1. Fe2CrVO6 [R3]: DFT (r2SCAN) theoretical band gap 0.30 eV
2. B5PSe2S2 [P3m1]: hybrid DFT (HSE06) theoretical band gap 1.81 eV
3. half-Heusler GdNiBi: hybrid DFT (HSE06) theoretical band gap 0.36 eV
4. Li2CrN2 [P4_2/nmc]: hybrid DFT (HSE06) theoretical band gap 0.00 eV
5. CuScS2 [P3m1]: DD-r2SCANH with spin-orbit coupling theoretical band gap 1.74 eV; vs measured: band gap 2.05 eV (powder, diffuse reflection spectroscopy)
6. AgTe2I [C2]: hybrid DFT (HSE06) theoretical band gap 1.35 eV
7. Ti4Mn4H [P4/mmm], NSP calculation: DFT (r2SCAN) theoretical band gap 0.00 eV
8. BaCo2F6 [Fm-3m]: r2SCAN+U theoretical band gap 3.83 eV
9. Cu2SnBr6 [R-3]: r2SCAN+rVV10 theoretical band gap 0.50 eV
10. TlBa2I5 [Cc]: DFT (PBE) theoretical band gap 3.67 eV
11. BiNi3O6 [C2/m]: hybrid DFT (HSE06) theoretical band gap 0.26 eV
12. dicesium hexachloroiridate (Cs2IrCl6) [I4/mmm]: r2SCAN+rVV10 theoretical band gap 0.21 eV
13. Ba2CdP2 [Cmc2_1]: hybrid DFT (HSE06) theoretical band gap 1.37 eV
14. Lu4Ag3F15 [P-6]: hybrid DFT (HSE06) theoretical band gap 4.74 eV
15. lithium gallium diselenide (LiGaSe2) [I-42d]: hybrid DFT (HSE06) theoretical band gap 3.18 eV; vs measured: band gap 3.4 eV (powder, optical band gap)
16. Ba2TbNbO6 [I4/m]: hybrid DFT (HSE06) (remark: 4f levels left out) theoretical band gap 4.70 eV
17. MgHg3Se4 [I-42m]: hybrid DFT (HSE06) theoretical band gap 0.78 eV
18. RbTl2Bi3Te6 [P-3m1]: hybrid DFT (HSE06) theoretical band gap 0.86 eV
19. Sr2Sc2(B2O5)(BO3)2 [P-1]: evGW0 theoretical band gap 8.29 eV
20. PdRhSe2Br2 [C2/m]: hybrid DFT (HSE06) theoretical band gap 0.90 eV
21. LiCaBi [Pnma]: r2SCAN+rVV10 theoretical band gap 0.85 eV
22. Ta3Co7B2 [R-3m]: DFT (PBE) theoretical band gap 0.00 eV
23. WMnFe3Ge2 [R3m]: DFT (PBE) theoretical band gap 0.00 eV
24. alpha-cadmium metaphosphate: r2SCAN+rVV10 theoretical band gap 4.84 eV